{"compound": "tetragonal UIrGa5", "space_group": "#123", "method": "DFT (LDA)", "calculated bandgap energy [eV]": 0.0}
{"compound": "trigonal FePb2C6P6", "space_group": "#147", "method": "DFT-r2SCAN", "calculated bandgap energy [eV]": 0.9}
{"compound": "tetragonal In5P2As3", "space_group": "#119", "measured": "In5P2As3 (alloy, F-43m): band gap 0.79 eV (film, 77 K, photoluminescence)", "method": "SOGGA11", "calculated bandgap energy [eV]": 0.1}
{"compound": "tetragonal Al4SnSiTe2", "space_group": "#82", "system": "-1% (001) biaxial strain", "method": "DFT (LDA)", "calculated bandgap energy [eV]": 0.9}
{"compound": "cubic Cs2PbF6", "space_group": "#225", "method": "DFT-HSE06", "calculated bandgap energy [eV]": 5.8}
{"compound": "monoclinic InB5N3P3", "space_group": "#8", "method": "DFT-HSE06", "calculated bandgap energy [eV]": 0.0}
{"compound": "monoclinic V2TiReS8", "space_group": "#6", "method": "BEEF-vdW", "calculated bandgap energy [eV]": 0.0}
{"compound": "orthorhombic C4H10N2O4", "space_group": "#56", "system": "+2% (010) biaxial strain", "method": "DFT (LDA)", "calculated bandgap energy [eV]": 5.1}
{"compound": "Pb2MgZnS4", "space_group": "Pmm2", "system": "on the lattice of Pb2MgSnS4", "method": "DFT-PBEsol", "calculated bandgap energy [eV]": 0.8}
{"compound": "triclinic C5H5NTe3", "space_group": "#2", "method": "HISS", "calculated bandgap energy [eV]": 1.0}
{"compound": "rhombohedral InGa5B2P8", "space_group": "#160", "system": "uniaxial strain ∥ [0001]: +0.8%", "method": "DFT-PBEsol", "remark": "doubtful: the gap is so narrow that the bands may be crossed or inverted", "calculated bandgap energy [eV]": 0.0}
{"compound": "monoclinic Sn3HfSSe7", "space_group": "#8", "method": "HISS", "calculated bandgap energy [eV]": 0.7}
{"compound": "hexagonal Bi2CuAgO4", "space_group": "#187", "system": "lattice fixed to that of Y2CuAgO4", "method": "DFT-HSE06", "calculated bandgap energy [eV]": 1.4}
{"compound": "Au3BiTe4", "space_group": "C2/m", "system": "on the lattice of Ag3BiTe4", "method": "DFT-HSE06", "calculated bandgap energy [eV]": 0.0}
{"compound": "trigonal GaSF", "space_group": "#156", "system": "at 0.5 GPa", "method": "DD-r2SCANH", "calculated bandgap energy [eV]": 5.7}
{"compound": "triclinic CuAgZnBr4", "space_group": "#1", "system": "P1-type order, 50% pairs of dissimilar atoms", "method": "DFT-HSE06", "calculated bandgap energy [eV]": 2.8}